Calculated properties

| formula | symmetry | system | theory | result | observed |
|---|---|---|---|---|---|
| NiRuGe2 | P4/mmm, #123 | - | AM05 | density of states within about 0.2 eV of the Fermi energy 0.501 states/eV per atom; mean Fermi speed 4.270 10⁵ m/s | - |
| LaYGa2Se6 | R32 | at 15 GPa | PBE | lattice parameter along the a axis 7.147 Å; unit-cell parameter c 13.84 Å; volumetric mass density 6.841 g/cm^3; avg. NN distance rNN 2.548 Å; average distance from the Se site to its 2 nearest neighbors 2.485 Å | - |
| GaInTe2 | - | nanosheet | PBEsol | computed band gap Eg 1.40 eV | - |
| rhombohedral bismuth selenide | - | +0.8% (0001) biaxial strain | PBE+D3(BJ) | volume 28.4 A^3/atom | unstrained Bi2Se3 (R-3m): volume = 28.38 Å³/atom (diffraction) |
| InScO3 | C2/m, #12 | same cell size and shape as GaInO3 | PBEsol | directional harmonic mean hole mass ⟨1/mh*⟩⁻¹ 2.167 m_0 | - |
| PbMgLi4O4 | C2/m, #12 | - | PBEsol | volume 11.5 A^3/atom | - |
| NbZrCN | P4/mmm, #123 | - | PBE | heat of formation -1.05 eV atom⁻¹ | - |
| NbW2ReSe8 | P3m1 | - | PBE+D3(BJ) | volume 20.0 A^3/atom | - |
| ScGaAl2N4 | Pm | +1.5% uniaxial strain along [010] | PBEsol | strain energy Es 1.894 meV atom⁻¹; stress along the uniaxial loading direction (positive for tension) 3.550 GPa | - |
| AlMoWTi | F-43m, #216 | - | SevenNet-l3i5 (machine-learned potential) | lowest ω_opt(Γ) (< 0 if imaginary) 134.6 1/cm | - |
| TiMg2GeO6 | R3, #146 | ε_[0001] = -0.5%, uniaxial | LDA | directional harmonic mean hole mass ⟨1/mh*⟩⁻¹ 1.496 m_0; strain energy Es 0.233 meV atom⁻¹; stress along the uniaxial loading direction (positive for tension) -1.252 GPa | - |
| W3Mo5N8 | Pmm2 | Pmm2 order with 56% unlike pairs | PET-OMat-S (machine-learned potential) | heat of formation -0.40 eV atom⁻¹ | - |